Computed values

## β-MnO2 [P42/mnm], +6.75% shear strain between [100] and [001]
DFT-PBEsol results
mean density of states in a window of roughly ±0.2 eV centred on EF: 0.255 states/eV per atom
maximum spin magnetic moment on a single atom: 2.422 μ_B
total energy per atom referenced to zero strain: 19.72 meV atom⁻¹
stress in shear: 10.29 GPa
measured: unstrained MnO2 (P42/mnm): ordered moment 2.34 μB (for Mn)

## ordered NiGe₀.₂₅Si₀.₇₅ [Amm2], +1.5% (001) biaxial strain, out-of-plane dimension fixed
DFT-PBEsol results
mean density of states in a window of roughly ±0.2 eV centred on EF: 0.304 states/eV per atom
total energy per atom referenced to zero strain: 5.951 meV atom⁻¹
average in-plane stress (σxx + σyy)/2 (tensile > 0): 5.257 GPa

## SiGe [Iba2]
DFT-PBE results
mean density of states in a window of roughly ±0.2 eV centred on EF: 0.138 states/eV per atom

## BiAlPAs [R3m]
DFT-PBEsol results
mean density of states in a window of roughly ±0.2 eV centred on EF: 0.282 states/eV per atom

## MoReS₂Se₂ [P6̄m2], uniaxial strain ε = +1.5% along [112̄0]
optB88-vdW results
mean density of states in a window of roughly ±0.2 eV centred on EF: 0.555 states/eV per atom
total energy per atom referenced to zero strain: 2.192 meV atom⁻¹
uniaxial tensile stress (negative in compression): 1.852 GPa

## ZnBi₂TiO₆ [P4/mmm]
DFT-r2SCAN results
mean density of states in a window of roughly ±0.2 eV centred on EF: 0.053 states/eV per atom

## TiBiFe₂O₆ [R3]
DFT-r2SCAN results
remark: not the ground state
mean density of states in a window of roughly ±0.2 eV centred on EF: 0.471 states/eV per atom
spin polarization around the Fermi energy: -100 %
maximum spin magnetic moment on a single atom: 3.915 μ_B

## YRu₃Si₂ [P6/mmm], -1.5% biaxial strain parallel to (112̄0)
DFT-PBE results
mean density of states in a window of roughly ±0.2 eV centred on EF: 0.874 states/eV per atom

## TiN
DFT (LDA) results
mean density of states in a window of roughly ±0.2 eV centred on EF: 0.391 states/eV per atom
⟨vF⟩: 7.482 10⁵ m/s
G_VRH: 213.4 GPa
Young's modulus (Voigt–Reuss–Hill average): 523.9 GPa
elastic stiffness c11: 693.6 GPa
elastic stiffness c12: 134.1 GPa
measured: shear modulus 192 GPa (cubic), Young's modulus 450 GPa (298 K), C11 625 GPa (cubic), C12 165 GPa (cubic)

## Co₂C [Pnnm]
DFT (LDA) results
mean density of states in a window of roughly ±0.2 eV centred on EF: 0.917 states/eV per atom

## WIrO4 [Cmmm]
DFT-PBE results
mean density of states in a window of roughly ±0.2 eV centred on EF: 0.261 states/eV per atom

## TlBiW₂O₆ [Pmm2]
DFT-r2SCAN results
mean density of states in a window of roughly ±0.2 eV centred on EF: 0.265 states/eV per atom

## In₄P₂NSb [R3m]
DFT-PBEsol results
mean density of states in a window of roughly ±0.2 eV centred on EF: 0.117 states/eV per atom

## LiCuAl₂ [Fm3̄m], in the unit cell of LiPdAl₂
WC results
mean density of states in a window of roughly ±0.2 eV centred on EF: 0.234 states/eV per atom
⟨vF⟩: 8.986 10⁵ m/s

## ZrMoGeSi₃ [Amm2]
DFT-PBEsol results
mean density of states in a window of roughly ±0.2 eV centred on EF: 0.381 states/eV per atom

## 4H-Ag, +1.5% shear deformation between [0001] and [112̄0]
PBE+D3(BJ) results
remark: doubtful: the differences between the cells may be largely numerical noise or rounding
mean density of states in a window of roughly ±0.2 eV centred on EF: 0.276 states/eV per atom